Computed values

formula	space group	theory	average volume per atom [A^3/atom]	measured
CoNi2Si3Ge3	Imm2	GGA-PBE	14	-
wurtzite-derived ZnSiN2	-	PET-OMat-S (machine-learned potential)	11	-
SrCu2Sb2	P4/nmm	PET-OMAD-S (machine-learned potential)	22	-
Mo2N	R-3m	GGA-PBE	12	Mo2N (I41/amd): volume 11.76 Å³/atom (diffraction)
Pd2Sb2TeSe	P2_1	r²SCAN	23	-
orthorhombic Cu2GeSe3	Imm2	GGA-PBE	22	Cu2GeSe3 (Cc): volume 21.48 Å³/atom (293 K, diffraction)
cubic BaSnO3	Pm-3m	GGA-PBE	15	volume 13.87 Å³/atom (diffraction)
CrAu4	I4/m	PET-OMat-S (machine-learned potential)	17	-
Ti6GaAl5	C2/m	GGA-PBEsol	16	-
SnSi2O6	C2	MACE-MPA-0 (machine-learned potential)	15	-
InAlGaAs3	C222_1	r²SCAN	25	-
HfZr2O6	C2	GGA-PBEsol	25	-
RuNiCu	I4mm	MACE-MPA-0 (machine-learned potential)	12	-
Pt2NiTe3	C2/m	GGA-PBE	23	-
In2Al2P3As	Cm	PW91	25	-
MoSSe	P6_3mc	MACE-MPA-0+D3(BJ) (machine-learned potential)	19	-
As	Cmce	r2SCAN+D3(BJ)	23	volume 22.43 Å³/atom (diffraction)
zinc-blende GaAs	-	GGA-PBE	24	volume 22.59 Å³/atom (diffraction)
Li	Im-3m	r2SCAN+D3(BJ)	20	volume 21.61 Å³/atom (293 K, diffraction)
SrNi2As2	Fmmm	SevenNet-l3i5 (machine-learned potential)	18	-
LaYO3	C2/m	MACE-MPA-0+D3(BJ) (machine-learned potential)	15	-
Zr2NC	R-3m	GGA-PBEsol	12	-
rock-salt YN	Fm-3m	DFT-LDA	14	volume 14.50 Å³/atom (diffraction)
Pt2STe	R3m	PBE+D3(BJ)	20	-
GeSi3O8	C2	GGA-PBEsol	15	-
beta-AlH3	-	r²SCAN	11	AlH3 (Pnnm): volume 9.52 Å³/atom (293 K, diffraction)
Pb2HfTiO6	I4/m	LDA+U	13	-
CdHg3Se4	P-43m	WC	29	-
Cd2ZnSe2Te	P1	Stillinger-Weber (force field)	28	-
Ga3Se2S	Cm	PET-OMat-S+D3(BJ) (machine-learned potential)	24	-
YSc3In2P3N3	C2/m	MACE-MPA-0 (machine-learned potential)	18	-
pyrite-type ZnSe2	-	GGA-PBE	21	-